First-principles data

formula	symmetry	system	expt.	functional	remark	result
SnPb<sub>2</sub>CGe<sub>2</sub>	P3m1	-	-	DFT-PBE	-	mean atomic volume 27.3 Å³ per atom
Sb<sub>2</sub>FeAlO<sub>6</sub>	C2/m	-	-	MACE-MPA-0 (machine-learned potential)	-	mean atomic volume 12.3 Å³ per atom
cubic V<sub>4</sub>GaS<sub>8</sub>	-	uniaxial strain ∥ [001]: +1.2%	unstrained V4GaS8 (F-43m): volume 17.34 Å³/atom (diffraction)	CHGNet 0.3.0 (machine-learned potential)	-	mean atomic volume 17.7 Å³ per atom
ordered In<sub>0.5</sub>Ga<sub>0.5</sub>Se<sub>0.5</sub>Te<sub>0.5</sub>	Pbcm	-	-	DFT-PBEsol	-	enthalpy of formation -0.36 eV atom⁻¹
Al<sub>3</sub>B<sub>3</sub>N<sub>5</sub>P	P3m1	-	-	r²SCAN+D3(BJ)	-	computed band gap E<sub>g</sub> 1.06 eV
ordered Ga<sub>0.5</sub>Al<sub>0.5</sub>Sb	P3m1	-	-	PW91	-	mean atomic volume 30.3 Å³ per atom
beta-ZrNI	-	(0001) plane strained biaxially by -1.5%	-	r²SCAN+rVV10	-	directionally averaged hole effective mass (harmonic mean) 0.568 m0; elastic strain energy 6.957 meV per atom; half-trace of the in-plane stress tensor (compression negative) -3.556 GPa
RhPtO<sub>4</sub>	Pmmm	(001) plane strained biaxially by +2.4%	-	DFT-PBE	-	maximum distance from Rh to its first-shell neighbors 2.052 Å; out-of-plane strain normal to (001) -1.282 %
demicheleite-(Cl) (BiSCl)	-	-	volume 25.79 Å³/atom (diffraction)	PBE+D3(BJ)	-	mean atomic volume 25.3 Å³ per atom
Ag<sub>12</sub>Sn<sub>3</sub>Sb	Pmm2	-	-	DFT (LDA)	-	DOS near E<sub>F</sub> (about ±0.4 eV) 0.249 states/eV per atom
SiSeH<sub>2</sub>	P4/mmm	-	-	DFT-PBE	-	density 3.266 g cm⁻³; average nearest-neighbor distance 1.874 Å; lattice parameter a 3.380 Å; c lattice constant 4.854 Å; mean bond length between the Se site and its 2 nearest neighbours 2.427 Å
LaGa<sub>3</sub>	Pm-3m	-	-	MACE-MPA-0 (machine-learned potential)	-	Hill-averaged shear modulus G<sub>H</sub> 39.23 GPa; polycrystalline Young's modulus (Hill) 95.46 GPa; c<sub>11</sub> 100.0 GPa; c<sub>12</sub> 34.23 GPa; c<sub>44</sub> 44.13 GPa; polycrystalline Poisson's ratio ν (Hill average) 0.217
GeBi<sub>2</sub>Te<sub>4</sub>	-	2D form, uniaxial ε = +1% along the shortest lattice translation	-	DFT-r2SCAN	doubtful	ionization energy 4.77 eV
Cd<sub>5</sub>HgS<sub>2</sub>Se<sub>4</sub>	P3m1	(0001) biaxial strain, ε<sub>∥</sub> = +2.4%, ε<sub>⊥</sub> = 0	-	PET-OMAD-S (machine-learned potential)	-	elastic strain energy 11.12 meV per atom; half-trace of the in-plane stress tensor (compression negative) 2.596 GPa
BaAl2ZrO6	Imm2	-	-	rigid-ion Morse (force field)	without LO-TO splitting	highest phonon wavenumber at q = 0 (without LO–TO splitting) 858 cm^-1
SrNiCr<sub>3</sub>O<sub>8</sub>	R-3m	-	-	DFT-r2SCAN	-	magnetic moment 0.61 μ_B/atom
tiemannite (HgSe)	-	(001) plane strained biaxially by +3%	-	MACE-MPA-0 (machine-learned potential)	-	elastic strain energy 5.518 meV per atom; half-trace of the in-plane stress tensor (compression negative) 0.945 GPa
MnCoPd<sub>2</sub>	Pmmm	under uniaxial strain of +1% in the [001] direction, other dimensions fixed	-	WC	-	DOS near E<sub>F</sub> (about ±0.2 eV) 0.859 states/eV per atom; average electron speed at the Fermi level 3.007 10⁵ m/s; near-E<sub>F</sub> spin polarization -63.33 %; largest atomic spin magnetic moment 3.769 Bohr magnetons
ordered Hf<sub>0.5</sub>Ti<sub>0.5</sub>VO<sub>4</sub>	Imm2	-	-	DFT (LDA)	-	mean atomic volume 10.2 Å³ per atom
NiAs-type ScTe	P63/mmc	+3% biaxial strain in the (0001) plane	-	DFT (LDA)	-	computed band gap E<sub>g</sub> 0.00 eV
HfZrGe2O8	Pmmm	-	-	DFT-PBE	-	density 6.512 g cm⁻³; average nearest-neighbor distance 1.989 Å; lattice parameter a 3.092 Å; b-axis lattice constant 6.668 Å; c lattice constant 6.716 Å; mean bond length between the Ge site and its 6 nearest neighbours 1.993 Å
ordered MoS<sub>1.5</sub>Se<sub>0.5</sub>	P3m1	+2.4% shear, axes [11-20] and [0001]	-	PBE+D3(BJ)	-	average nearest-neighbor distance 2.420 Å; minimum first-shell distance around Mo 2.395 Å; maximum distance from Mo to its first-shell neighbors 2.518 Å
InAl<sub>2</sub>BN<sub>4</sub>	P3m1	-	-	revTPSS	-	computed smallest valence-to-conduction band gap at the same k-point 0.998 eV
CaSnZr2O6	P4/mmm	-	-	DFT-r2SCAN	doubtful: it includes the strain energy of another functional's geometry	enthalpy of formation -2.99 eV atom⁻¹
ordered W<sub>0.5</sub>Mo<sub>0.5</sub>O<sub>3</sub>	P4/mmm	2.5 GPa	-	DFT-r2SCAN	-	change in cell volume -1.005 %
ordered Sn<sub>0.25</sub>Ge<sub>0.5</sub>Si<sub>0.25</sub>O<sub>2</sub>	C2/m	-	-	DFT-r2SCAN	-	average electron effective mass 0.28 m0
beta-SiC	-	-	-	DFT-PBE	-	energy per atom referenced to the R3m structure 0.49 meV per atom
YAlS<sub>3</sub>	Pm-3m	2.5 GPa	-	SCAN	doubtful	DOS near E<sub>F</sub> (about ±0.2 eV) 0.059 states/eV per atom
SiGe	P3m1	-	-	DFT-PBEsol	-	frequency of the lowest Γ-point optical mode (negative values denote imaginary frequencies) 55.85 cm^-1
Fe<sub>4</sub>Co<sub>3</sub>Pt	Im-3m	-	-	DFT-PBEsol	-	magnetic moment 2.10 μ_B/atom
NaSr2SiI	P4mm	+4.5% shear strain between [100] and [001]	-	DFT-HSE06	-	computed smallest valence-to-conduction band gap at the same k-point 0.302 eV
B<sub>6</sub>AsSb<sub>5</sub>	P3m1	-	-	TPSS	-	mean atomic volume 17.6 Å³ per atom